Simulation summary

compound & symmetry & system & method & remark & result & experiment \\
\hline
HNa$_7$O$_4$(0001) surface & R3m, no. 160 & - & r2SCAN meta-GGA & may be polar & surface energy per unit area 0.5 J/m² & - \\
ThTe (thorium monotelluride) & I4$_1$md, no. 109 & (105) facet & r2SCAN+rVV10 & - & surface energy per unit area 1.1 J/m² & - \\
Ge$_2$RuS$_{14}$Sm$_6$ & P2$_1$, no. 4 & - & r2SCAN meta-GGA & 4f moments left out & magnetic moment per atom 0.0 μB per atom & - \\
CuS$_2$ (copper disulphide) & Pa$\bar{3}$, no. 205 & - & r2SCAN meta-GGA & - & magnetic moment per atom 0.0 μB per atom & - \\
Ca$_{33}$GeMn$_4$O$_{38}$ & R3, no. 146 & - & r2SCAN+U & the magnetic order is undecided & magnetic moment per atom 0.0 μB per atom & - \\
As$_2$GaNaSr$_4$Te$_3$ & Cccm, no. 66 & - & HSE06 hybrid DFT & - & calculated E$_{gap}$ 1.8 eV & - \\
Bi$_2$CuO$_4$ (bismuth cuprate) & P4/ncc, no. 130 & - & r2SCAN+U & - & volume 15 A^3/atom & volume 15.03 Å³/atom (290 K, diffraction) \\
AgRh$_5$Sn$_2$ & P4/mmm, no. 123 & - & r2SCAN meta-GGA & - & volume 16 A^3/atom & - \\
NiRuW$_2$ & P4/mmm, no. 123 & - & r2SCAN meta-GGA & - & ΔE$_f$ 0.0 eV atom⁻¹ & - \\
Ir$_3$Si(131) surface & Cmcm, no. 63 & - & r2SCAN meta-GGA & on (131), with the saddle 0.31 eV below the gas & r2SCAN activation energy for H$_2$O dissociation from the gas phase 0.00 eV & - \\
Fe$_3$SiTi$_2$ & P6$_3$/mmc, no. 194 & - & r2SCAN meta-GGA & - & calculated E$_{gap}$ 0.0 eV & - \\
Al$_3$Pt$_5$ & Cmmm, no. 65 & - & r2SCAN meta-GGA & - & ΔE$_f$ -1.0 eV atom⁻¹ & Al3Pt5 (Pbam): formation enthalpy -704 kJ/mol (quoted from the de Boer and Pretorius compilations) \\
Cd$_3$HgO$_{14}$Ta$_4$(100) surface & Pmna, no. 53 & - & r2SCAN meta-GGA & may be polar & surface energy per unit area 1.3 J/m² & - \\
B$_2$C$_2$Mg & Cmce, no. 64 & - & r2SCAN meta-GGA & - & calculated E$_{gap}$ 1.3 eV & - \\
GaSbTe & Pnma & (100) surface & r2SCAN meta-GGA & - & surface energy per unit area 0.1 J/m² & - \\
GeScTe$_3$ & R$\bar{3}$, no. 148 & - & the study of doping limits (r2SCAN+rVV10, against HSE06's band edges) & - & p-type doping limit relative to the valence band maximum 0.05 eV; n-type pinning energy below the CBM -0.13 eV & - \\
Al$_2$FeGaMn$_2$ & C2/m, no. 12 & - & r2SCAN meta-GGA & - & density ρ 5.88 g cm⁻³; decomposition energy (negative if stable) 9 meV/atom; cohesive energy 3.79 eV atom⁻¹; Fermi-level density of states 0.45 per eV per atom & - \\
Mg$_2$O$_4$Pd & Cm, no. 8 & - & HSE06 hybrid DFT & - & calculated E$_{gap}$ 1.9 eV & - \\
LiO$_{28}$SV$_7$Zn$_7$ & P1, no. 1 & - & DFT (PBEsol) & - & magnetic moment per atom 0.0 μB per atom & - \\
LaYO2 & P4mm & - & r2SCAN meta-GGA & - & density ρ 4.54 g cm⁻³; decomposition energy (negative if stable) 73 meV/atom; cohesive energy 6.55 eV atom⁻¹; Fermi-level density of states 0.26 per eV per atom & - \\
Cr$_2$Hf$_2$O$_{16}$ReV & P$\bar{1}$, no. 2 & - & HSE06 hybrid DFT & - & calculated E$_{gap}$ 3.3 eV & - \\
Hf$_2$Lu$_2$Si$_4$W & Pnma, no. 62 & - & r2SCAN meta-GGA & - & bulk modulus B$_0$ 143 GPa & - \\
CsAgZn$_{12}$Al$_{2}$ & #38 & - & r2SCAN+rVV10 & - & ΔE$_f$ 0.0 eV atom⁻¹ & - \\
Ba$_3$MoO$_9$Y$_2$ & Immm, no. 71 & - & r2SCAN meta-GGA & - & magnetic moment per atom 0.0 μB per atom & - \\